DFT results

With r2SCAN+rVV10, we obtain for TlTaW<sub>2</sub>Se<sub>6</sub> (space group P-62m, #189) a formation enthalpy of -0.68 eV/atom. With r²SCAN, we obtain for ordered Ga<sub>1.25</sub>Al<sub>1.75</sub>O<sub>4</sub> (space group R3m, #160) a formation enthalpy of -2.71 eV/atom. Calculations on Ra6Pt2TlBi (space group P-6) with r2SCAN+rVV10 yield a formation enthalpy of -0.69 eV/atom. Calculations on Si13As9 (space group C2/m) with r²SCAN yield a formation enthalpy of -0.07 eV/atom. Calculations on LiPd2P (space group Fm-3m) with r²SCAN yield a formation enthalpy of -0.51 eV/atom. With r2SCAN+U, we obtain for V<sub>3</sub>(BO<sub>3</sub>)<sub>2</sub> (space group Pnnm, #58) a formation enthalpy of -2.42 eV/atom. With r2SCAN+U, we obtain for K2CuOsO6 (space group I4/mmm) a formation enthalpy of -1.35 eV/atom. Calculations on LuGa<sub>3</sub> (space group P6<sub>3</sub>/mmc, #194) with r²SCAN yield a formation enthalpy of -0.49 eV/atom. In the lab, LuGa3 (Pm-3m) shows a formation enthalpy of -209 kJ/mol (high-temperature direct synthesis calorimetry). With r2SCAN+U, we obtain for CoFeAu<sub>2</sub>O<sub>4</sub> (space group P2/m, #10) a formation enthalpy of -0.96 eV/atom. With r2SCAN+rVV10, we obtain for Ba2AuAs (space group Fm-3m) a formation enthalpy of -1.14 eV/atom. With HSE06+D3, we obtain for sulfuryl chloride (space group Fdd2, #43) a formation enthalpy of -0.81 eV/atom. Calculations on Cr2Al4SiB2 (space group Cmmm) with r²SCAN yield a formation enthalpy of -0.11 eV/atom. With r²SCAN, we obtain for Sr2RhPd3Ge4 (space group P-4m2) a formation enthalpy of -0.74 eV/atom. With r2SCAN+rVV10, we obtain for TiNb<sub>2</sub>Te (space group P4/nmm, #129) a formation enthalpy of -0.37 eV/atom. With r²SCAN, we obtain for La<sub>6</sub>MgIn (space group P4/mmm, #123) a formation enthalpy of -0.21 eV/atom. Calculations on Ni<sub>3</sub>GaTe<sub>2</sub> (space group P6<sub>3</sub>/mmc, #194) with r2SCAN+rVV10 yield a formation enthalpy of -0.22 eV/atom. With r2SCAN+rVV10, we obtain for Y<sub>2</sub>AsSe (space group P4/mmm, #123) a formation enthalpy of -2.00 eV/atom. With r²SCAN, we obtain for Fe7Ru2Si9 (space group P-3m1) a formation enthalpy of -0.33 eV/atom. With r²SCAN, we obtain for YSbO<sub>4</sub> (space group C2/c, #15) a formation enthalpy of -2.58 eV/atom. With r²SCAN, we obtain for MgCuAl<sub>4</sub> (space group P4/mmm, #123) (spin-restricted) a formation enthalpy of -0.05 eV/atom. With r2SCAN+D4, we obtain for NbSI<sub>2</sub> (space group P1, #1) a formation enthalpy of -0.73 eV/atom. With r²SCAN, we obtain for FeRh<sub>3</sub>Be<sub>16</sub>Al<sub>4</sub> (space group P3m1, #156) a formation enthalpy of -0.47 eV/atom. Calculations on B<sub>3</sub>O<sub>2</sub>F<sub>5</sub> (space group P2<sub>1</sub>/c, #14) with r²SCAN yield a formation enthalpy of -2.85 eV/atom. With r2SCAN+U, we obtain for Al<sub>2</sub>TiV<sub>2</sub>O<sub>10</sub> (space group P-1, #2) a formation enthalpy of -2.83 eV/atom.